MgMnO2 (R-3m) was studied in r²SCAN, where its site magnetic moment (max.) equals 4.17 Bohr magnetons, its saturation magnetic polarisation Js equals 0.00 T and its FM stabilisation energy against the most favourable competing order equals -65 meV per magnetic atom. FePO4 (P-1) was studied in r²SCAN+U, where its site magnetic moment (max.) equals 3.91 Bohr magnetons, its saturation magnetic polarisation Js equals 0.00 T and its FM stabilisation energy against the most favourable competing order equals -23 meV per magnetic atom. In experiments on FePO4 (Pnma), the ordered moment is 4.15 μB (for Fe, at 2 K, by neutron diffraction, on a powder).